Compound & Symmetry & System & measured & Theory & Remark & Result \\
\hline
KSeAsS & Cc & - & - & HSE06 & - & Debye temperature Θ_D from the average sound velocity 121.6 K \\
trigonal Ga2 S1 Se1 & #156 & [1-100] axis strained uniaxially by +1% & unstrained GaSe0.5S0.5 (alloy, layered hexagonal, P63/mmc): highest zone-centre phonon = 340 cm⁻¹ (Raman spectroscopy) & rVV10 & without LO-TO splitting & highest-frequency Γ mode without LO–TO splitting 316 cm-1 \\